Computed values

Task: estimate the DFT-PBEsol result for Cd2SnS4 (I-4).
Answer: volume per atom 24.8 Å³/atom

Q: What does DFT-PBEsol give for the Ba-Ga-Al compound BaGaAl (P-6m2)?
A: The volume per atom is 28.8 Å³/atom.

Task: estimate the PET-OMAD-S (machine-learned potential) result for MgHfPt2As2 (magnesium hafnium platinum arsenide) (I-42d).
Answer: volume per atom 19.0 Å³/atom

Experiment gives SnGeS3 (P21/c) a volume of 24.47 Å³/atom (diffraction).
Q: What does r2SCAN+rVV10 give for SnGeS3 (P21/c)?
A: The volume per atom is 24.4 Å³/atom.

Task: estimate the EAM (force field) result for the Zr-Ti-Au-Ag compound Zr3Ti5Au2Ag2 (Imm2) (remark: doubtful: it relaxed to a cell whose proportions differ from the given one's by over 8%).
Answer: volume per atom 19.3 Å³/atom

Task: estimate the DFT-PBEsol result for the Sc-Rh-Ni-Sn compound Sc3RhNi2Sn3 (P-62m).
Answer: volume per atom 17.7 Å³/atom

Task: estimate the r2SCAN+rVV10 result for Hf3Zr2ScCoBi2 (Ama2).
Answer: volume per atom 21.4 Å³/atom

When AlTaO4 (C2/m) is measured, the volume is 11.73 Å³/atom (diffraction).
Q: What does DFT-PBEsol give for AlTaO4 (P21)?
A: The volume per atom is 9.8 Å³/atom.

Task: estimate the DFT-PBEsol result for YInS2 (yttrium indium sulfide) (R3m).
Answer: volume per atom 24.6 Å³/atom

Q: What does DFT-PBEsol give for the Au-Zn-Ga compound AuZn4Ga (P4/mmm)?
A: The volume per atom is 15.2 Å³/atom.

Q: What does DFT-PBEsol give for ZnOsF6 (zinc osmium fluoride) (P3)?
A: The volume per atom is 13.0 Å³/atom.

Q: What does DFT-PBEsol give for ordered Ba0.5Ca0.5O (Pnma)?
A: The volume per atom is 17.1 Å³/atom.

Task: estimate the PET-OMat-S (machine-learned potential) result for Ti2CoIrGe2 (titanium cobalt iridium germanide) (Pmc21).
Answer: volume per atom 14.7 Å³/atom

In experiments on TiCr2 (P63/mmc), the volume is 14.05 Å³/atom (diffraction).
Task: estimate the DFT-r2SCAN result for the Ti-Cr compound TiCr2 (Fd-3m).
Answer: volume per atom 13.2 Å³/atom

Q: What does DFT-r2SCAN give for Sc3HfO (scandium hafnium oxide) (Cm)?
A: The volume per atom is 18.9 Å³/atom.

Q: What does DFT-HSE06 give for Ba2 Bi4 Ca1 Li4 Sr1 (C2/m)?
A: The volume per atom is 30.2 Å³/atom.

Task: estimate the SCAN+rVV10 result for F1 O7 Sb1 Ta2 (Cmmm).
Answer: volume per atom 11.9 Å³/atom

Task: estimate the MACE-MPA-0 (machine-learned potential) result for the Y-Zr-Ru compound YZr4Ru5 (P4/mmm).
Answer: volume per atom 18.1 Å³/atom

Task: estimate the DFT-PBEsol result for CsRb3Ca2H8 (cesium rubidium calcium hydride) (Amm2).
Answer: volume per atom 21.0 Å³/atom

Task: estimate the MACE-MPA-0 (machine-learned potential) result for Mg4Pd2Ag3 (P-3m1).
Answer: volume per atom 17.5 Å³/atom

Task: estimate the SOGGA result for LaRuRhSiP (C2).
Answer: volume per atom 16.5 Å³/atom

Q: What does r2SCAN+rVV10 give for ordered Hg0.5Zn0.5Te (I-42d)?
A: The volume per atom is 31.2 Å³/atom.

Task: estimate the DFT-r2SCAN result for Cs3SnSb3 (cesium tin antimonide) (Cm).
Answer: volume per atom 45.5 Å³/atom

Task: estimate the PET-OMAD-S (machine-learned potential) result for the La-Rh-Pd-In compound LaRhPdIn2 (P4/nmm).
Answer: volume per atom 22.1 Å³/atom